- CsCl-type CsBr [Pm-3m]: HSE06 hybrid DFT calculated band gap 5.7 eV [experiment: band gap = 7.3 eV]
- Al2AsSb [P3m1]: HSE06 hybrid DFT calculated band gap 1.2 eV
- CuW [R-3m], -1.5% biaxial strain parallel to (0001): GGA-PBEsol calculated band gap 0.0 eV
- TiVSi4 [Amm2]: DFT-LDA calculated band gap 0.0 eV
- AgAl3Cu [Cm], +0.8% uniaxial deformation along [100]: r2SCAN meta-GGA calculated band gap 0.0 eV
- Ga4Li2PtRh [R-3m], +2% biaxial strain parallel to (0001): optB88-vdW calculated band gap 0.0 eV
- GeS, 2D form, keeping the GeSe lattice: HSE06 hybrid DFT calculated band gap 2.1 eV
- AsMn2P [Pmn21]: GGA-PBEsol calculated band gap 0.0 eV
- tetragonal rutile O2Sn, shear strain of +2.25% between the [100] and [001] directions: HSE06@PBE calculated band gap 2.4 eV [experiment: O2Sn (P42/mnm): band gap = 3.6 eV (n-type)]
- NiPt [R-3m], +4.5% shear strain between [0001] and [11-20]: GGA-PBEsol calculated band gap 0.0 eV [experiment: unstrained Pt0.5Ni0.5 (alloy, disordered fcc, Fm-3m): band gap = 0 eV (a metal, no gap)]
- N3NbTa2 [P-6], -1% biaxial strain parallel to (10-10): revTPSS calculated band gap 0.0 eV
- SiC3 [P-4m2], +4.5% biaxial strain in the (001) plane: HSE06 hybrid DFT calculated band gap 2.5 eV
- zinc-blende CdS [F-43m], +1.5% uniaxial deformation along [111]: revPBE calculated band gap 1.1 eV [experiment: unstrained CdS (sphalerite, F-43m): band gap = 2.4 eV]
- CaF4Pb [P4/mmm]: HSE06@PBE calculated band gap 5.9 eV
- CClLaN2 [P21/m], +1.5% biaxial strain parallel to (001): GGA-PBEsol calculated band gap 3.3 eV
- InLi3Na8Pb4 [P-6m2]: GGA-PBE calculated band gap 0.0 eV